Computed values

## WI3 (tungsten triiodide) (P6_3/mcm), element: W
PBEsol+U+V results
mean U by linear response: 2.96 eV
mean V to the ligands by linear response: 0.09 eV
d share of the valence-band top by PBEsol+U+V: 35 %

## Cs2PdBr4 (cesium tetrabromopalladate(II)) (P4/mmm)
HSE06 results
calculated band gap: 2.82 eV

## NbMnBa3O7 (I4mm)
r²SCAN+U results
volume: 14.9 Å³/atom

## RuMnBaNaO6 (F-43m)
r2SCAN results
density: 5.95 g/cm³
cohesive energy: 4.86 eV/atom
states at Fermi level: 0.16 per eV per atom

## Cs4Zn7Te5O24 (P312)
r²SCAN+rVV10 results
bulk modulus: 56 GPa

## ZnBe4O5 (I-4)
r²SCANh results
net moment: 0.00 μB/atom

## Ca6Nb2S11 (P-3)
r2SCAN results
energy of formation: -1.81 eV/atom

## Cd2GeSiAs4 (I-4)
r²SCAN with spin-orbit coupling results
split-off energy of the valence edge in r2SCAN: 0.302 eV
spin splitting at the valence edge in r2SCAN: 7 meV
Rashba coefficient of the valence edge in r2SCAN: 0.33 eV Å
share of the valence edge's spins on one axis in r2SCAN: 50 %
spin splitting at the conduction edge in r2SCAN: 0.000 meV

## CrBaSe2 (Cmcm)
PBE results
volume: 28.7 Å³/atom

## MgCs2Ge4 (Fddd)
r2SCAN results
density: 3.54 g/cm³
energy above competing phases: 92 meV/atom
cohesive energy: 2.84 eV/atom

## CoLaN (P6_3/mmc)
r2SCAN results
net moment: 0.00 μB/atom

## Lu2PbO4 (Pnma)
r2SCAN results
electronic permittivity by r2SCAN: 5.20

## La13Mn2Cu2Ag2 (Immm)
r2SCAN results
energy of formation: -0.01 eV/atom

## H3IO2 (P1)
PBE+D3 results
energy of formation: -0.76 eV/atom

## SnCdTl2S4 (Pmma)
r2SCAN results
volume: 24.2 Å³/atom

## α-sodium manganese dioxide, element: Na
r²SCAN+U results
mean binding energy of the Na: 2.84 eV per atom
mean voltage for removing all the Na: 2.84 V
swelling with the Na, against the emptied crystal: 30.6 %
energy above rivals with all the Na removed: 52 meV per atom
mean voltage of taking out all its Na: 2.84 V

## Mg4CaGeSb2 (R-3m)
r2SCAN results
net moment: 0.00 μB/atom

## Ir5La (P6/mmm)
PBE results
net moment: 0.00 μB/atom

## ordered Cs0.5K0.5Sn (C2/c)
r2SCAN results
energy above competing phases: 16 meV/atom

## NiLiF4 (P2_1/c), element: Li
r²SCAN+U results
mean binding energy of the Li: 6.99 eV per atom
mean voltage for removing all the Li: 6.99 V
swelling with the Li, against the emptied crystal: 4.7 %
energy above rivals with all the Li removed: 69 meV per atom
mean voltage of taking out all its Li: 6.99 V

## wurtz-stannite copper zinc silicon sulfide
DD-r²SCANH with spin-orbit coupling results
calculated band gap: 2.87 eV
experimental value: band gap = 2.94 eV (orthorhombic, wurtzite-derived)

## vacancy-ordered double perovskite cesium tellurium bromide
HSEsol results
net moment: 0.00 μB/atom

## CrVO4-type VPO4 (Cmcm)
r²SCAN+U results
volume: 10.8 Å³/atom
experimental value: volume = 10.65 Å³/atom (diffraction)

## half-Heusler SnAlLi (F-43m)
r2SCAN results
volume: 22.0 Å³/atom

## WFeCl5 (C2/m)
r²SCAN+U+rVV10 results
density: 4.25 g/cm³

## Mg(OH)F (Pnma)
PBE results
net moment: 0.00 μB/atom

## ordered Cs0.2Rb0.8I (Pmma)
r2SCAN results
net moment: 0.00 μB/atom

## LaAlSi (I41md)
r2SCAN results
density: 4.67 g/cm³
cohesive energy: 4.81 eV/atom
states at Fermi level: 0.11 per eV per atom

## KReO4 (I41/a)
r2SCAN results
density: 4.73 g/cm³
energy above competing phases: -211 meV/atom
cohesive energy: 5.35 eV/atom
experimental value: density = 4.68 g/cm³ (tetragonal)

## CsCr2F6 (Imma)
r²SCAN+rVV10 results
volume: 15.7 Å³/atom

## PdCs2BrF3 (Amm2)
r²SCAN+rVV10 results
calculated band gap: 1.94 eV

## K2Li2TiS4 (I-42m)
r²SCAN+rVV10 results
density: 1.74 g/cm³
energy above competing phases: 50 meV/atom
cohesive energy: 4.00 eV/atom